{"formula": "In4O4SeS", "sg": "P-6m2, no. 187", "case": "+0.5% (0001) biaxial strain", "xc": "SevenNet-0 (machine-learned potential)", "V/N [A^3/atom]": 15.9}
{"formula": "Ge3Si", "sg": "P-3m1, no. 164", "case": "uniaxial strain ∥ [0001]: +1.6%", "xc": "Tersoff (force field)", "V/N [A^3/atom]": 22.2}
{"formula": "GeSi3O8", "sg": "P321, no. 150", "xc": "MACE-MPA-0 (machine-learned potential)", "V/N [A^3/atom]": 16.8}
{"formula": "TiO2", "sg": "P6422, no. 181", "case": "-3% (0001) biaxial strain", "xc": "Buckingham (force field)", "V/N [A^3/atom]": 21.0, "lab value": "unstrained TiO2 (P42/mnm): volume 10.39 Å³/atom (diffraction)"}
{"formula": "PtPd3SiGe3", "sg": "Pm, no. 6", "xc": "PBEsol", "V/N [A^3/atom]": 15.6}
{"formula": "Fe2CoNi", "sg": "Cmcm, no. 63", "xc": "PBEsol", "V/N [A^3/atom]": 10.9}
{"formula": "KLaNb2O6", "sg": "P4/mmm, no. 123", "xc": "PBE", "V/N [A^3/atom]": 13.3}
{"formula": "PbFe2SnO6", "sg": "P4/mmm, no. 123", "case": "pressure: 1.5 GPa", "xc": "SevenNet-l3i5 (machine-learned potential)", "V/N [A^3/atom]": 11.6}
{"formula": "Ni2GeSi", "sg": "Pmm2, no. 25", "case": "uniaxial strain ∥ [100]: +0.8%", "xc": "LDA", "V/N [A^3/atom]": 11.7}
{"formula": "ZrTa3Si4", "sg": "Pmm2", "case": "at 3 GPa", "xc": "PBEsol", "remark": "doubtful: the cell's symmetry or starting geometry may have kept it from a lower structure", "V/N [A^3/atom]": 15.8}
{"formula": "GaAlSb2", "sg": "P3m1, no. 156", "xc": "PBEsol", "V/N [A^3/atom]": 29.0}
{"formula": "wurtzite BeO", "case": "uniaxial strain ∥ [11-20]: +3%", "xc": "PBEsol", "V/N [A^3/atom]": 7.0, "lab value": "unstrained BeO (P63mc): volume 6.90 Å³/atom (diffraction)"}
{"formula": "MgZn3O4", "sg": "P3m1", "case": "+3% biaxial strain in the (0001) plane", "xc": "PET-MAD-S 1.6 (machine-learned potential)", "V/N [A^3/atom]": 12.1}
{"formula": "InGaAl2N4", "sg": "P-6m2", "case": "at 8 GPa", "xc": "PBEsol", "V/N [A^3/atom]": 11.1}
{"formula": "Sr2HfTiO6", "sg": "P4/mmm, no. 123", "case": "+1.5% (001) biaxial strain", "xc": "MACE-MPA-0 (machine-learned potential)", "V/N [A^3/atom]": 13.5}
{"formula": "TaRuSi", "sg": "Ima2, no. 46", "xc": "PBEsol", "V/N [A^3/atom]": 14.4}